Simulation summary

We ran DFT (r2SCAN) on B4P2AsSb (P-4m2, tetragonal) (-1.5% strain applied along the [001] axis) and found that its lattice constant a is 3.378 Å, its lattice parameter c is 9.460 Å, its D_calc is 4.642 g/cm³, its average distance from each atom to its closest neighbor is 2.029 Å, its smallest first-neighbour distance of boron is 1.990 Å and its distance from boron to the furthest atom in its first coordination sphere is 2.197 Å.
When C54 TiSi2 (Fddd, orthorhombic) is calculated with DFT (r2SCAN), the lattice constant a is 4.779 Å, the unit cell dimension b is 8.232 Å, the lattice parameter c is 8.520 Å, the D_calc is 4.124 g/cm³, the average distance from each atom to its closest neighbor is 2.528 Å and the average distance between Ti and its 10 nearest neighbours is 2.669 Å. Experimentally, it has a = 4.8, b = 8.268, c = 8.552 Å (diffraction, on the paper's own axes) and a density of 4.13 g/cm³ (orthorhombic, X-ray density).
We ran DFT (r2SCAN) on Pb3O4 (Pbam, orthorhombic) (+4.5% strain applied along the [010] axis) and found that its lattice constant a is 6.904 Å, its unit cell dimension b is 10.39 Å, its lattice parameter c is 3.420 Å, its D_calc is 9.276 g/cm³, its average distance from each atom to its closest neighbor is 2.239 Å and its smallest first-neighbour distance of oxygen is 2.191 Å. In experiments on unstrained Pb3O4 (minium, P42/mbc), the density is 9100 kg/m³.
We ran DFT (r2SCAN) on B2 PdCu (Pm-3m, cubic) and found that its lattice constant a is 2.984 Å, its D_calc is 10.63 g/cm³, its average distance from each atom to its closest neighbor is 2.584 Å and its smallest separation between any palladium atom and another atom is 2.584 Å. When PdCu (Pm-3m) is measured, a = 2.988 Å (CsCl type).
We ran hybrid DFT (HSE06) on Zn2Mg2SeTe3 (R3m, rhombohedral) (+1% strain applied along the [11-20] axis) and found that its lattice constant a is 4.364 Å, its lattice parameter c is 42.87 Å, its D_calc is 4.487 g/cm³, its average distance from each atom to its closest neighbor is 2.632 Å, its smallest first-neighbour distance of selenium is 2.479 Å and its distance from selenium to the furthest atom in its first coordination sphere is 2.633 Å.
We ran DFT (r2SCAN) on Mo (biaxial ε_∥ = -0.8%, (111) plane) and found that its lattice constant a is 3.141 Å, its D_calc is 10.28 g/cm³, its average distance from each atom to its closest neighbor is 2.711 Å, its smallest first-neighbour distance of molybdenum is 2.711 Å, its distance from molybdenum to the furthest atom in its first coordination sphere is 2.749 Å and its (111) out-of-plane strain is 0.775 %. When unstrained Mo (bcc, Im-3m) is measured, a = 3.15 Å (298 K). When unstrained Mo (cubic, Im-3m) is measured, the density is 10.2 g/cm³.
When SrCaS2 (P4/mmm) (+3% biaxial strain in the (001) plane) is calculated with DFT (r2SCAN), the lattice constant a is 4.290 Å, the lattice parameter c is 5.832 Å, the D_calc is 2.967 g/cm³, the average distance from each atom to its closest neighbor is 2.916 Å, the smallest first-neighbour distance of strontium is 2.916 Å and the distance from strontium to the furthest atom in its first coordination sphere is 3.034 Å.
When TbAgTe2 (P-42_1m, tetragonal) is calculated with DFT (PBEsol), the lattice constant a is 6.968 Å, the lattice parameter c is 9.400 Å, the D_calc is 7.598 g/cm³, the average distance from each atom to its closest neighbor is 2.889 Å, the smallest first-neighbour distance of silver is 2.860 Å and the distance from silver to the furthest atom in its first coordination sphere is 2.860 Å.
When Nb9Fe2Ru (C2/m, monoclinic) (biaxial ε_∥ = +1%, (001) plane) is calculated with DFT (r2SCAN), the lattice constant a is 9.126 Å, the unit cell dimension b is 6.437 Å, the lattice parameter c is 7.066 Å, the D_calc is 8.863 g/cm³, the average distance from each atom to its closest neighbor is 2.736 Å and the smallest first-neighbour distance of ruthenium is 2.776 Å.
We ran DFT (r2SCAN) on NiAs-type IrSn (P63/mmc) and found that its lattice constant a is 3.991 Å, its lattice parameter c is 5.631 Å, its D_calc is 13.30 g/cm³, its average distance from each atom to its closest neighbor is 2.700 Å and its average distance between Sn and its 6 nearest neighbours is 2.700 Å. When it is measured, a = 3.988, c = 5.567 Å (NiAs type).
We ran DFT (r2SCAN) on HfCrC (P3m1, trigonal) and found that its lattice constant a is 3.117 Å, its lattice parameter c is 4.810 Å, its D_calc is 9.948 g/cm³ and its average distance from each atom to its closest neighbor is 2.107 Å.
We ran DFT (r2SCAN) on Ga5PAsSb3 (R3m, rhombohedral) and found that its lattice constant a is 4.184 Å, its lattice parameter c is 51.20 Å, its D_calc is 5.262 g/cm³, its average distance from each atom to its closest neighbor is 2.505 Å, its smallest first-neighbour distance of gallium is 2.360 Å and its distance from gallium to the furthest atom in its first coordination sphere is 2.660 Å.